First-principles data

At the r²SCAN+rVV10 level, monoclinic Ba₂Bi₂O₂Te₃ (#12) shows a total magnetic moment per atom of 0.00 μB/atom.
According to r²SCAN+rVV10, Cs2SiI6 (Fm-3m) has an enthalpy of formation of -0.97 eV/atom.
At the DFT (r2SCAN) level, Mn5RhAs3 (Amm2) shows an enthalpy of formation of -0.42 eV/atom.
According to hybrid DFT (HSE06), γ-AlO(OH) (#36) has a computed energy band gap of 7.34 eV.
At the DFT (r2SCAN) level, orthorhombic yttrium iridium germanide (YIrGe) (#62) shows a shear elastic modulus of 72 GPa and a Young's modulus of elasticity of 185 GPa.
At the DFT (r2SCAN) level, Na3BrCl2 (P-3m1) shows a density ρ of 2.60 g/cm^3, an energy above the convex hull of competing phases of 6 meV/atom and a cohesive energy of 3.19 eV/atom.
According to r²SCAN+rVV10, cubic ThNiSn intermetallic (#216) has a cell volume per atom of 23.3 Å³/atom. When it is measured, the volume is 23.35 Å³/atom (diffraction).
At the derived from the RPA on the volume (on r²SCAN's orbitals) level, chalcopyrite CuGaTe2 (I-42d) shows a density (RPA) of 5.94 g/cm^3. Experiment gives it a density of 5.99 g/cm³ (chalcopyrite).
At the DFT (r2SCAN) level, rhombohedral ZnGaPS (#160) shows an incompressibility of 82 GPa.
According to DFT (r2SCAN), tetragonal strontium gold germanide (SrAu₃Ge) (#129) has a cell volume per atom of 22.1 Å³/atom. Experiment gives it a volume of 21.52 Å³/atom (110 K, diffraction).
According to GW (G0W0@HSE06), hexagonal calcium indium phosphide (CaIn₂P₂) (#194) has a computed energy band gap of 1.40 eV.
According to DFT (r2SCAN), ZrNiSb (Pnma) has an incompressibility of 145 GPa.
At the DFT (r2SCAN) level, trigonal K₂Al₂Sb₂O₇(0001) (#164) shows an ionization potential of 4.93 eV.
According to DFT (r2SCAN), a (111) slab of tetragonal CrAl₃ intermetallic (#139) has a work function of 4.28 eV.
According to DFT (r2SCAN), tetragonal iron nickel silicide (Fe₄Ni₁₅Si) (#123) has an incompressibility of 216 GPa.
At the DFT (r2SCAN) level, Pd6Zn2B (Fm-3m) shows an enthalpy of formation of -0.41 eV/atom.
At the DFT (r2SCAN) level, LiI (Fm-3m) shows a density ρ of 4.08 g/cm^3, an energy above the convex hull of competing phases of 23 meV/atom and a cohesive energy of 2.78 eV/atom. Experimentally, LiI (Fm-3m) has a density of 4.06 g/cm³ (B1) and a cohesive energy of 529 kJ/mol (heats of formation).
According to hybrid DFT (HSE06), cubic Sr₃SbBr₃ (#221) has a computed energy band gap of 2.29 eV.
According to DFT (r2SCAN), NaHgAsO4 (Cmcm) has a shear elastic modulus of 30 GPa and a Young's modulus of elasticity of 79 GPa.
At the DFT (r2SCAN) level, the (01-12) surface of MnFe3Si4 (R3) shows a specific surface energy of 1.91 J/m2.
At the DFT (r2SCAN) level, monoclinic nickel niobium oxide (Ni₂Nb₈O₁₅) (#15) shows a maximum local moment m_max of 1.47 Bohr magnetons, a J_s of 0.00 T and a ferromagnetic stabilization energy relative to the lowest competing magnetic order of -20 meV per magnetic atom.
At the DFT (r2SCAN) level, the (102) surface of ScCu2Si2 (I4/mmm) shows a specific surface energy of 1.56 J/m2.
According to diffusion Monte Carlo on cohesion (with LDA's fixed nodes, against r²SCAN), rhombohedral NaSbTe₂ (#166) has a DMC correction to the cohesive energy of 0.00 eV/atom.
At the PBEsol+DMFT at 600 K level, Sr2BiIrO6 (C2/m) shows a share of the density of states projected onto magnetic ions at the poorer gap edge in dynamical mean-field theory (0 if there is no gap or a wide band sets it) of 0.00 %.
According to DFT (r2SCAN), the (311) surface of Gd2CdSe4 (Fd-3m) has a specific surface energy of 0.60 J/m2.
At the r²SCAN+rVV10 level, orthorhombic Sb₆O₁₃ (#44) shows an enthalpy of formation of -1.47 eV/atom. Measurements on Sb6O13 (Fd-3m) find a formation enthalpy of -2805.8 kJ/mol (298 K).
According to DFT (r2SCAN), tetragonal Zr₂CdZn₂ intermetallic (#139) (remark: the magnetic order is undecided) has a maximum local moment m_max of 0.25 Bohr magnetons, a J_s of 0.00 T, a modulus of the electron spin polarization P(E_F) of 0.00 % and a ferromagnetic stabilization energy relative to the lowest competing magnetic order of -1 meV per magnetic atom.
According to r²SCAN+rVV10, monoclinic YSb₃Te₆ (#11) has a shear elastic modulus of 12 GPa and a Young's modulus of elasticity of 32 GPa.
At the DFT (r2SCAN) level, the (11-20) surface of Co2CuGe2 (P3m1) shows a work function of 4.73 eV.
According to DFT (r2SCAN), cubic As₄O₆ has a shear elastic modulus of 8 GPa and a Young's modulus of elasticity of 18 GPa. When As4O6 (amorphous) is measured, the shear modulus is 4.5 GPa and the Young's modulus is 11.9 GPa.
According to DFT (r2SCAN), a (101) slab of orthorhombic YPtCu intermetallic (#62) has a specific surface energy of 1.31 J/m2.
At the DFT (r2SCAN) level, rhombohedral IrCu₃ intermetallic (#166) shows a computed energy band gap of 0.00 eV.